Computed values

According to DFT-r2SCAN, a gold-on-magnesium substitution (site 1 of 2) in MgZn2O3 (P3m1) (substitution level 1/6) (remark: doubtful: it includes the strain energy of another functional's geometry) has a substitution energy of 7.8 eV.
According to DFT-PBEsol, the (11-20) facet of NiAs-type chromium antimonide (P6_3/mmc) (slab thickness = 4.0 Å) (remark: doubtful: it includes the strain energy of another functional's geometry) has a surface formation energy of 1.0 J/m^2.
At the PBEsol+D3 level, the (010) facet of NaLiAl2Se4 (C222_1) (slab thickness = 9.6 Å) (remark: doubtful: it includes the strain energy of another functional's geometry) shows a surface formation energy of 1.1 J/m^2.
According to PBEsol+D3(BJ), a sheet of Sn2SSe3 (P21/m) (1 layer) (remark: doubtful: it includes the strain energy of another functional's geometry) has a heat of formation of -0.3 eV/atom.
At the DFT-PBE level, the (11-20) surface of GaBNP (R3m) (6.4 Å film) shows an average nearest-neighbor distance ⟨dNN⟩ of 1.712 Å, a geometric slab thickness excluding atomic radii of 5.268 Å and a shortest interatomic distance d_min of 1.422 Å.
According to PET-OMAD-S (machine-learned potential), a neutral vacant indium site (site 2 of 5) in In5AlP6 (P1) (supercell size: 24 atoms, reference: pure elements) has a defect formation enthalpy ΔHf of 4.2 eV.
According to PBE+D3(BJ), Bi3SbSe3Te3 (Pm) has a mh* (harmonic average over directions) of 0.117 mₑ.
According to DFT-PBE, the (001) surface of TiSiGe (P2/c) (12.0 Å film) (remark: doubtful: it includes the strain energy of another functional's geometry) has a surface formation energy of 1.6 J/m^2.
According to DFT-PBE, a neutral silicon antisite on the titanium site in C54 titanium disilicide (biaxially strained by -3% in the (010) plane, cell of 36 atoms) has an average outward movement of the atoms coordinating the defect site of 0.049 Å and a largest displacement magnitude among host-lattice atoms of 0.107 Å.
According to GFN1-xTB (tight binding), NbW2MoSe8 (P-6m2) has a K0 of 52 GPa.
At the PBE+D3(BJ) level, the (010) surface of In2GaPSb2 (Imm2) (6.7 Å film) shows an E_vac − EF of 4.5 eV.
According to DFT-r2SCAN, Ni substituting for Hf in PbSrHfTiO6 (Pmm2) (1 in 4) has a substitution energy of 9.3 eV.
At the DFT-PBEsol level, the (11-20) facet of Cd2AsCl (P3m1) (slab thickness = 8.8 Å) shows a surface formation energy of 0.1 J/m^2.
According to revPBE+D3, CsRbCd2F6 (Fm-3m) has a mean atomic volume of 19 Å³ per atom.
According to DFT (LDA), an antimony-on-selenium substitution (site 1 of 3) in Zn6S2Se3Te (P3m1) (substitution level 1/9) has a calculated energy of the lowest unoccupied state relative to the highest occupied state of 0.000 eV.
At the DFT-PBE level, a neutral vacant fluorine site (2-fold site) in magnesium fluoride (MgF2) (Imma) (24-atom supercell, F-rich conditions) shows a defect formation enthalpy ΔHf of 6.5 eV.
At the optB88-vdW level, the (001) surface of NbAl12 (Im-3) (11.4 Å film) (remark: doubtful: it includes the strain energy of another functional's geometry) shows a surface formation energy of 1.1 J/m^2.
According to RPBE, PtNi3Si4 (R3) has a DOS within ~0.4 eV of EF of 0.424 states/eV per atom.
According to DFT-PBE, HfWN2 (P-6m2) has a lowest zone-center optical phonon frequency (negative if imaginary) of 124.3 1/cm.
According to revPBE, a neutral vacant gallium site (next to 1 As and 3 P) in Ga3P2As (P3m1) (supercell size: 24 atoms, reference: pure elements) (remark: doubtful: it includes the strain energy of another functional's geometry) has a defect formation enthalpy ΔHf of 3.2 eV.
At the rev-vdW-DF2 level, a niobium-on-tantalum substitution in TiTaC2 (R-3m) (substitution level 1/7) shows a DOS within ~0.4 eV of EF of 0.296 states/eV per atom.
At the HSE06@PBE level, the (110) surface of zinc-blende SiGe (F-43m) (9.8 Å film, hydrogen-capped) shows a calculated VBM–CBM gap of 1.7 eV. Experiment gives Si0.5Ge0.5 (alloy, amorphous) an optical gap of 1.43 eV (film, hydrogenated a-Si,Ge:H, about 50 at.% Ge, magnetron sputtered, Tauc plot).
At the DFT-PBEsol level, the (001) facet of bcc tantalum (slab thickness = 8.3 Å) shows a DOS within ~0.2 eV of EF of 0.830 states/eV per atom.
According to DFT-r2SCAN, the (10-11) surface of AlCu (R-3m) (9.6 Å film) has an E_vac − EF of 4.2 eV.
At the DFT-PBEsol level, a neutral aluminum antisite on the molybdenum site in MoFe2Al (I4/mmm) (supercell size: 32 atoms, reference: pure elements) shows a defect formation enthalpy ΔHf of -1.1 eV.
At the DFT-PBEsol level, the (100) facet of Ga2AsCl (Pmn2_1) (slab thickness = 4.0 Å) shows a calculated minimum vertical band gap of 1.371 eV.
At the DFT-PBEsol level, the (110) surface of Li4BaP2 (I41/amd) (6.6 Å film) shows an average nearest-neighbor distance ⟨dNN⟩ of 2.553 Å, a geometric slab thickness excluding atomic radii of 5.565 Å and a shortest interatomic distance d_min of 2.388 Å.
According to rev-vdW-DF2, α-tin selenide (Pnma) has a mean atomic volume of 27 Å³ per atom. Experimentally, SnSe (Fm-3m) has a volume of 27.27 Å³/atom (diffraction).
According to DFT (LDA), the (001) facet of NbPS (Immm) (slab thickness = 12.0 Å) (remark: doubtful: it includes the strain energy of another functional's geometry) has a surface formation energy of 1.5 J/m^2.
At the DFT (LDA) level, the (010) surface of GaB2N2As (Cm) (9.1 Å film) (remark: doubtful: the cells may differ in a second way, such as a distortion that only some of them made, so their differences needn't come from the stated change) shows a calculated minimum vertical band gap of 1.291 eV.
According to r2SCAN+D4, a 2D sheet of Bi2Te3-type indium(III) telluride (3 ML) has an E_vac − EF of 5.5 eV.
At the DFT-PBE level, MgZnSn2O6 (R3) (remark: doubtful: it includes the strain energy of another functional's geometry) shows a heat of formation of -1.8 eV/atom.